Calculated properties

[LDA (VWN)] 1T-Br2V (remark: not the ground state): maximum site-projected spin moment = 2.597 μB
[LDA] Pb4SSe3 (Pmm2), neutral Pb vacancy (site 1 of 3), 32-atom cell: maximum site-projected spin moment = 0.000 μB
[r²SCAN] Ni3Se4O10Cl2 (C2/m) (remark: not the ground state): maximum site-projected spin moment = 1.678 μB
[HISS] LaFeO3 (R-3c), (11-20) surface, 5.4 Å film: maximum site-projected spin moment = 4.031 μB
[r2SCAN+D3(BJ)-ATM] Rb2VCl3F (Immm), (100) surface, 8.4 Å film (remark: not the ground state): maximum site-projected spin moment = 2.332 μB
[HSEsol] Ca2O4V (Pbam), (010) surface plane, 4.6 Å thin film: maximum site-projected spin moment = 0.866 μB
[PBEsol+SOC] C2N2NiS2 (C2/m): maximum site-projected spin moment = 1.289 μB, highest atom-resolved orbital moment m_L in absolute value = 0.102 μB [measured: ordered moment = 1.75 μB (for Ni, at 1.5 K, by neutron diffraction, on a powder)]
[HSE03] IrO2 (P42/mnm), Cu_Ir, site fraction 1/16: maximum site-projected spin moment = 0.786 μB
[PBEsol+D3(BJ)] CeKS4Si (P21): maximum site-projected spin moment = 0.916 μB
[MS1] Ag2Cr2S6Si (C2/m), (010) surface plane, 15.4 Å thin film (remark: not the ground state): maximum site-projected spin moment = 2.937 μB
[PBEsol+SOC] FeKO4RbTl (I-4) (remark: not the ground state): maximum site-projected spin moment = 3.739 μB, highest atom-resolved orbital moment m_L in absolute value = 0.011 μB
[r²SCAN] orthorhombic NiO3Y, (001) surface plane, 5.1 Å thin film: maximum site-projected spin moment = 0.835 μB
[r²SCAN] FFeNaO4S (P-1): maximum site-projected spin moment = 3.489 μB
[PBEsol] hexagonal Gd2O3 (P-3m1): maximum site-projected spin moment = 6.839 μB
[rVV10] INU (P4/nmm): maximum site-projected spin moment = 1.594 μB
[r2SCAN+D3(BJ)] Br5Cs2MoO (I4mm), (100) surface plane, 7.5 Å thin film: maximum site-projected spin moment = 0.459 μB
[r²SCAN] BaS3V (C2221), (110) surface plane, 22.9 Å thin film: maximum site-projected spin moment = 1.039 μB
[HSE06] LaNiP2V (I-4m2), (100) surface plane, 7.6 Å thin film: maximum site-projected spin moment = 2.147 μB
[LDA+U] BaNi2O8P2 (R-3) (remark: not the ground state): maximum site-projected spin moment = 1.710 μB [measured: ordered moment = 2 μB (for Ni, 4.2 K, neutron diffraction)]
[PBEsol] LuCr4Al8 (I4/mmm), neutral Cr-on-Al antisite (14-fold site), 26-atom cell (remark: doubtful): maximum site-projected spin moment = 0.682 μB
[PBEsol] MoO4Zn (P2/c), Br_O (2-fold site), site fraction 1/16 (remark: doubtful: two programs disagree under PBEsol): maximum site-projected spin moment = 0.430 μB
[r2SCAN+rVV10] CaFeO2Cl (C2/m) (remark: not the ground state): maximum site-projected spin moment = 3.924 μB
[r²SCAN] BaBiCaCuO5 (P4mm): maximum site-projected spin moment = 0.000 μB
[HSE06] delafossite CuFeO2: maximum site-projected spin moment = 4.210 μB [measured: ordered moment = 4.4 μB (delafosite, for Fe)]
[SCAN+rVV10] Mg16PSe15 (Imm2): maximum site-projected spin moment = 0.324 μB
[r2SCAN+rVV10] H4Na2NiO10Se2 (P-1): maximum site-projected spin moment = 1.719 μB
[MS0] Rb2KTeH (P4/mmm), As substituting for Te, 1 in 8 (remark: doubtful: differences from other cells or methods may come from unequal k-meshes, smearings or other settings): maximum site-projected spin moment = 0.331 μB
[GAM] CoHf2Ta2Zr (I-4m2) (remark: doubtful): maximum site-projected spin moment = 0.944 μB
[r2SCAN+rVV10] Ba3Ge2NiO8 (P-3m1): maximum site-projected spin moment = 1.722 μB
[HSE06] F6Rb2Rh (P-3m1), (11-20) surface plane, 5.9 Å thin film: maximum site-projected spin moment = 0.662 μB
[r²SCAN] Cl3CrRb (C2/c), (100) surface plane, 12.0 Å thin film (remark: not the ground state): maximum site-projected spin moment = 3.584 μB
[TM] Fe2O5Ti (C2/c): maximum site-projected spin moment = 3.771 μB